Computed values

Task: estimate the DFT-LDA result for Na5CuN2 (I4/mmm) (+1% uniaxial strain along [001]).
Answer: volume 21.9 A^3/atom

Q: What does DFT (PBEsol) give for intermetallic CrWNi10 (Cm)?
A: The volume is 10.8 A^3/atom.

Task: estimate the DFT (PBEsol) result for intermetallic Ni5Al6 (Immm) (+1% biaxial strain in the (001) plane).
Answer: volume 12.7 A^3/atom

Task: estimate the DFT (PBEsol) result for CdCr2SnO6 (R3).
Answer: volume 10.9 A^3/atom

Q: What does DFT (PBEsol) give for ordered Ge1.5Si1.5C (Pmm2) (-2.4% uniaxial strain along [001])?
A: The volume is 15.6 A^3/atom.

Q: What does DFT (PBEsol) give for Zr3As4 (I-43d) (-0.8% uniaxial strain along [001])?
A: The volume is 18.8 A^3/atom.

Q: What does MACE-MPA-0 (machine-learned potential) give for the cobalt ruthenium phosphide CoRuP2 (P2_1/m)?
A: The volume is 12.7 A^3/atom.

Task: estimate the r2SCAN meta-GGA result for TaNbAsP (Cm).
Answer: volume 16.6 A^3/atom

Q: What does r2SCAN meta-GGA give for ordered Nb3In0.5Ga0.5 (Pm-3) (-1.2% uniaxial strain along [111])?
A: The volume is 17.9 A^3/atom.

Task: estimate the r2SCAN meta-GGA result for BiBr2I (P6_3/mmc).
Answer: volume 34.7 A^3/atom

Q: What does SevenNet-0 (machine-learned potential) give for intermetallic YAgSn (P6_3mc) (+2.4% biaxial strain in the (0001) plane)?
A: The volume is 24.6 A^3/atom.

Q: What does r2SCAN meta-GGA give for NaCdInCl6 (P312)?
A: The volume is 25.7 A^3/atom.

Task: estimate the r2SCAN meta-GGA result for Mg3Cu2O5 (Immm).
Answer: volume 10.0 A^3/atom

Q: What does AM05 give for rock-salt GaTe?
A: The volume is 24.4 A^3/atom.
Experimentally, GaTe (C2/m) has a volume of 29.94 Å³/atom (diffraction).

Task: estimate the DFT (PBEsol) result for the rubidium lead arsenide RbPbAs (P6_3mc).
Answer: volume 34.6 A^3/atom

Task: estimate the SevenNet-0 (machine-learned potential) result for Ba5ZnCd5 (Amm2) (-1% biaxial strain in the (001) plane).
Answer: volume 36.5 A^3/atom

Task: estimate the DFT (PBEsol) result for the lithium scandium bismuth oxide LiSc2BiO6 (R3) (R3 order with 100% unlike pairs).
Answer: volume 12.0 A^3/atom

Task: estimate the MACE-MPA-0 (machine-learned potential) result for the sodium scandium tantalum oxide NaScTa2O6 (Fm-3m).
Answer: volume 12.6 A^3/atom

Task: estimate the DFT (PBEsol) result for the lead cadmium tin selenide PbCdSnSe3 (Imm2).
Answer: volume 25.8 A^3/atom

Task: estimate the DFT (PBEsol) result for Sc3Ga2N5 (I-4m2) (-2.4% biaxial strain in the (001) plane).
Answer: volume 12.8 A^3/atom

Q: What does DFT (PBEsol) give for intermetallic Mg2PtPd3 (Cmmm)?
A: The volume is 15.2 A^3/atom.

Q: What does MACE-MPA-0 (machine-learned potential) give for cubic Heusler Mn3Ga (remark: not the ground state)?
A: The volume is 12.4 A^3/atom.

Task: estimate the r2SCAN meta-GGA result for the francium mercury copper sulfide FrHgCu2S2 (C2/m).
Answer: volume 29.4 A^3/atom

Task: estimate the r2SCAN meta-GGA result for ordered Hf1.5Ti0.5Cu3 (Amm2).
Answer: volume 15.1 A^3/atom

Q: What does r2SCAN meta-GGA give for intermetallic Ba2Mg4CoPt (Amm2) (Amm2 order with 67% unlike pairs)?
A: The volume is 27.3 A^3/atom.

Task: estimate the HSE06 hybrid DFT result for the silver gold cadmium oxide Ag3AuCd2O8 (P-1).
Answer: volume 12.5 A^3/atom

Task: estimate the r2SCAN+rVV10 result for the manganese telluride MnTe (R-3m).
Answer: volume 24.3 A^3/atom
When MnTe (P63/mmc) is measured, the volume is 24.89 Å³/atom (diffraction).

Task: estimate the DFT (PBEsol) result for the calcium sodium iodide CaNa2I4 (C2/m).
Answer: volume 36.2 A^3/atom

Q: What does r2SCAN meta-GGA give for intermetallic Mg2NiLi (Fm-3m)?
A: The volume is 15.7 A^3/atom.

Task: estimate the r2SCAN meta-GGA result for HgZnSeTe (Pmm2).
Answer: volume 28.8 A^3/atom

Q: What does DFT (PBEsol) give for intermetallic Ti4FeAl5 (P4/mmm)?
A: The volume is 14.9 A^3/atom.

Task: estimate the rev-vdW-DF2 result for AlBiS (C2/m).
Answer: volume 27.1 A^3/atom